Calculated properties

α-KHF₂ by LAK (remark: without LO-TO splitting) -> highest zone-center phonon 1282 cm⁻¹; vs experimental value: highest zone-centre phonon 1450 cm⁻¹ (infrared absorption between 90 and 293 K)
geikielite (MgTiO3) (space group R-3) by RPBE -> static dielectric constant 21; vs experimental value: static permittivity 17 (ceramic, at 1 MHz)
rock-salt KBr (space group Fm-3m) by DFT-PBE -> volume 38 Å³ per atom; vs experimental value: volume 35.94 Å³/atom (diffraction)
alpha-PbAlO(BO₃) by revPBE+D3, Reuss's bound, as under hydrostatic pressure -> bulk modulus 76 GPa